Simulation summary

N-phase sodium metaniobate / DFT (r2SCAN) / unit-cell parameter a: 5.487 Å / lattice constant c: 13.77 Å / ρ_calc: 4.547 g cm⁻³ / mean nearest-neighbour distance: 1.987 Å / min. internuclear distance: 1.886 Å; vs lab value: a = 5.486, c = 13.73 Å (84 K, diffraction); NaNbO3 (orthorhombic, Pbcm): density 4.55 g/cm³
GaInMgO₄ [R3m], (11-20) face, film thickness 8.4 Å / DFT (r2SCAN) / VBM depth below vacuum: 6.2 eV
rhenium [P6₃/mmc], (0001) face, film thickness 11.2 Å / DFT (PBE) / DOS within ~0.2 eV of E_F: 0.601 states/eV per atom
β-BaP₂Zn₂, neutral phosphorus monovacancy (V_P), 25-atom supercell / DFT (PBEsol) / avg. 1NN radial relaxation around the defect (+ outward, − inward): -0.123 Å / greatest distance moved by any host atom: 0.126 Å
manganic chloride [P3₂12], 2D sheet, thickness 1 layer / DFT (PBE) (remark: not the ground state) / E_vac − E_CBM: 6.1 eV
hafnium zirconate [Pc], (010) face, film thickness 15.7 Å / DFT (PBE) / VBM depth below vacuum: 7.3 eV
AlN₂Sc [C2/m], neutral nitrogen monovacancy (V_N) (next to 2 Al and 4 Sc), 24-atom simulation cell, with respect to the elemental phases / DFT (r2SCAN) / formation energy: 4.3 eV
Ge₇Sn₃ [Cm] / DFT (PBE) / formation energy from the elements: 0.0 eV per atom